Calculated properties

| Crystal | Space group | System | Functional | Result | measured |
|---|---|---|---|---|---|
| ordered Ti2Al0.5Ga0.5 | Cmmm, orthorhombic | lattice parameters set to V4AlGa values | r²SCAN | reflectance at 589 nm 52.08 %; refractive index at 589 nm 3.457; extinction coefficient at 589 nm 2.999; refractive index at 193 nm 1.355; extinction coefficient at 193 nm 1.918 | - |
| L12 YPt3 | - | - | PET-OMAD-S (machine-learned potential) | volume 17 Å³/atom | volume 16.84 Å³/atom (diffraction) |
| TiCu5 | F-43m, cubic | - | DFT-LDA | density of states within about 0.2 eV of the Fermi level 0.708 states/eV per atom | - |
| Mg4MnSe4Te | I-4, tetragonal | - | PET-OMat-S (machine-learned potential) | shear modulus (Hill average) 14.09 GPa; Young's modulus (Hill average) 38.12 GPa; elastic constant C11 58.55 GPa; elastic constant C12 32.82 GPa; elastic constant C13 37.68 GPa; elastic constant C33 53.99 GPa | - |